DFT-PBEsol gives SrGaP (space group P4/nmm) a ΔE_f of -0.68 eV per atom.
r2SCAN+rVV10+SOC predicts that Cr2Ir (space group Cmcm) has an average volume per atom of 12.4 Å^3/atom.
DFT (r2SCAN) predicts that Hf2RuN3 (space group Immm) (in the Hf2NbN3 lattice) (remark: without LO-TO splitting) has a highest Γ-point phonon frequency of 591 cm-1.
DFT-PBEsol gives W2Ru3Ir3 (space group P-6m2) a density of states within about 0.2 eV of the Fermi energy of 0.503 states/eV per atom, a G_VRH of 225.3 GPa, a Young's modulus (Voigt–Reuss–Hill average) of 561.4 GPa, a C11 of 675.6 GPa, a C12 of 212.8 GPa and a C13 of 198.1 GPa.
HSE06+D3 gives TiAs2O6Cl2 (space group P-3) a computed band gap E_g of 4.91 eV.
rigid-ion Morse (force field) predicts that α-quartz GeO2 (space group P3121) (-0.8% uniaxial strain along [1-100]) has a strain energy of 0.140 meV atom⁻¹ and a uniaxial stress (+ tensile, − compressive) of -0.354 GPa.
rVV10 gives Sn3PbCl4I4 (space group P1) (remark: doubtful: it relaxed to a cell whose proportions differ from the given one's by over 8%) a bulk modulus B of 19 GPa.
rSCAN predicts that TiPdTe4 (space group P-3m1) has an average volume per atom of 27.6 Å^3/atom.
hybrid DFT (HSE06) gives Sn3HfO8 (space group Cmmm) a computed band gap E_g of 3.73 eV.
DFT (r2SCAN) gives SrInBi (space group P3m1) (remark: doubtful: the gap is so narrow that the bands may be inverted) an effective mass of electrons of 0.22 mₑ.
r2SCAN+rVV10+SOC gives Nb3Se2Te4 (space group P3m1) a density of states within about 0.2 eV of the Fermi energy of 0.988 states/eV per atom.
DFT (r2SCAN) predicts that PtCd2 (space group Fm-3m) (remark: without LO-TO splitting) has a highest Γ-point phonon frequency of 135 cm-1.
PET-OMat-S (machine-learned potential) predicts that LaCu4In (space group F-43m) (+2% biaxial strain in (001), no Poisson relaxation) has a lowest zone-center optical phonon frequency (negative if imaginary) of 90.13 cm-1.
r2SCAN+D3(BJ)-ATM gives NaPtPS2O2 (space group Ima2) a hole effective mass (harmonic mean over directions) of 2.643 mₑ and a highest Γ-point phonon frequency of the simulation cell of 1043 cm-1.
PET-MAD-S 1.6 (machine-learned potential) predicts that Rb4SiCN4 (space group C2/m) (remark: without LO-TO splitting) has a highest Γ-point phonon frequency of 1929 cm-1.
DFT-PBEsol gives TaNbAl6 (space group P4/mmm) (remark: without LO-TO splitting) a highest Γ-point phonon frequency of 346 cm-1.
optB88-vdW gives AuAlSeS (space group Pma2) a ΔE_f of -0.74 eV per atom.
DFT-PBEsol predicts that La2AgIn3 (space group P3m1) has a bulk modulus B of 61 GPa.
DFT-PBEsol gives InAl3P3As (space group Pmm2) (ε_biax = +0.75% in the (001) plane) an average volume per atom of 22.3 Å^3/atom.
HSEsol gives In4GaP5 (space group I-4) a computed lowest direct band-gap energy E_dir of 1.471 eV. Experiment gives Ga0.2In0.8P (alloy, F-43m) a band gap of 1.54 eV (single crystal, 300 K, direct, absorption).
PET-MAD-S 1.6 (machine-learned potential) gives CaSnO3 (space group C2/m) an average volume per atom of 13.7 Å^3/atom. When CaSnO3 (Pm-3m) is measured, the volume is 10.97 Å³/atom (diffraction).
optB88-vdW predicts that Pd2NiAl3 (space group P4/mmm) has a ΔE_f of -0.78 eV per atom.
PET-MAD-S 1.6 (machine-learned potential) predicts that ordered Hg0.8Cd0.2S (space group R3m) has a ΔE_f of -0.35 eV per atom.
PET-MAD-S 1.6 (machine-learned potential) gives Ag3AuTeSe (space group R3) (ε_biax = +1.6% in the (0001) plane) (remark: without LO-TO splitting) a highest Γ-point phonon frequency of 199 cm-1.